Simulation summary

[PBEsol] Ba2ZnSb2 in Ibam: lattice constant a = 7.134 Å, lattice constant b = 14.04 Å, lattice constant c = 6.910 Å, density = 5.598 g/cm³, mean distance to the nearest neighbour = 2.983 Å, shortest distance from Zn to its first shell of neighbours = 2.756 Å; vs lab value: a = 7.192, b = 14.133, c = 6.96 Å (200 K, diffraction, on the paper's own axes)